| crystal | space group | system | theory | remark | theoretical band gap E_g [eV] | measured |
|---|---|---|---|---|---|---|
| InGa5N6 | Cm, no. 8 | - | DFT-PBEsol | - | 1.25 | - |
| AuCuCd2Pb2 | F222, no. 22 | +3% uniaxial strain along [001], other dimensions held | DFT-PBE | - | 0.00 | - |
| metallic silver | Im-3m, no. 229 | - | SCC-DFTB (tight binding) | - | 0.00 | Ag (Fm-3m): band gap 0 eV (a metal, no gap) |
| cubic perovskite barium zirconium oxide | - | -2.25% biaxial strain in the (001) plane | DFT-PBEsol | - | 3.05 | unstrained BaZrO3 (Pm-3m): band gap 4.93 eV (powder, diffuse reflectance) |
| 3R-gallium monoselenide | - | +1.5% biaxial strain in the (0001) plane | HSE06@PBE | doubtful: the step to a band edge, which was taken from another method's bands, may not hold here | 0.92 | unstrained GaSe (R3m): band gap 2.1 eV (Photoluminescence) |
| Bi2ScAlO6 | P4/mmm | at 2 GPa | DFT-PBEsol | - | 0.79 | - |
| SnGe | Fmmm, no. 69 | +1.2% shear strain between [100] and [010] | DFT (LDA) | - | 0.00 | - |
| In2Ga3P5 | R3m, no. 160 | - | HSE06+D3(BJ) | - | 1.68 | Ga0.6In0.4P (alloy, F-43m): band gap 1.85 eV (approximate, 30-35 nm film made by In ion implantation into GaP(111) and annealing) |
| zirconium titanate | I-4m2, no. 119 | - | DFT-PBEsol | - | 2.23 | ZrTiO4 (alloy, Pbcn): band gap 3.65 eV (diffuse reflectance at room temperature) |
| Ga5AlN5As | Cm | - | DFT-HSE06 | - | 0.00 | - |
| GaAlN2 | Pm, no. 6 | - | HSE06@PBE | - | 4.09 | - |
| MoSeS | P-6m2 | - | HSE06@PBE | - | 0.86 | MoSeS (P3m1): band gap 1.96 eV (film, 1 layer, 13 K, scanning tunnelling spectroscopy) |
| Cd4Mn2S3Se3 | P3m1 | on the lattice of Cd4Zn2S3Se3 | PBEsol0 | - | 2.07 | - |
| NiAl | P63/mmc | - | DFT (LDA) | - | 0.00 | NiAl (CsCl structure, Pm-3m): band gap 0 eV (metallic, no gap) |
| Hf3SiO8 | Cmmm, no. 65 | - | GW (G0W0 from PBEsol) | - | 4.53 | - |
| HfZrTiO6 | P3m1, no. 156 | - | DFT-PBEsol | - | 1.84 | - |
| Sr3ZrTi2O9 | P-3m1, no. 164 | +1.5% biaxial strain in the (11-20) plane | B3LYP | - | 3.92 | - |
| InAlPAs | R3m, no. 160 | -1.5% biaxial strain in the (0001) plane | PBE0@PBE | - | 2.10 | - |
| TaSnS2Se2 | P3m1, no. 156 | - | r2SCAN+rVV10 | - | 0.00 | - |
| Ti6ZnSn | P-6m2, no. 187 | - | DFT-HSE06 | - | 0.00 | - |
| SrLaCuO4 | Cmcm, no. 63 | - | DFT-r2SCAN | - | 0.00 | - |
| TaPt3 | Pm-3m | - | DFT (LDA) | - | 0.00 | - |
| HfZr2TiO8 | P-4m2, no. 115 | - | PBEsol+U | - | 2.70 | - |
| zirconium disulphide | I41/amd, no. 141 | - | LDA (VWN) | doubtful: the gap is so narrow that the bands may be crossed or inverted | 0.06 | ZrS2 (P-3m1): band gap 1.68 eV (n-type) |
| CdZn2O3 | Cm | - | PBE+D2 | - | 0.22 | - |
| A15 Ti3Ir | Pm-3n | -2% biaxial strain in the (111) plane | DFT-r2SCAN | - | 0.00 | unstrained Ti3Ir (A15, Pm-3n): band gap 0 eV (a metal, no gap) |
| PdAuAg6 | P4/mmm, no. 123 | -3% uniaxial strain along [001], other dimensions held | DFT-PBEsol | - | 0.00 | - |
| orthorhombic perovskite barium titanium oxide | - | - | PBE0 | - | 4.25 | BaTiO3 (tetragonal, P4mm): band gap 3.3 eV |
| CdZnSSe | Cm | -3% biaxial strain in the (010) plane | HSE06@PBE | - | 2.07 | Cd0.5Zn0.5S0.5Se0.5 (wurtzite, P63mc): band gap 2.45 eV (film, 300 K, optical transmission) |
| tantalum(IV) oxide | I41/amd, no. 141 | - | DFT-r2SCAN | - | 0.00 | TaO2 (P42/mnm): band gap 0.3 eV (film, spectroscopic ellipsometry) |
| Ga2AlAs3 | P3m1, no. 156 | on the lattice of In2AlAs3 | HSE06+D3(BJ) | - | 0.28 | - |
| anhydrous calcium sulfate | F-43m, no. 216 | at 1 GPa | revPBE | - | 5.41 | - |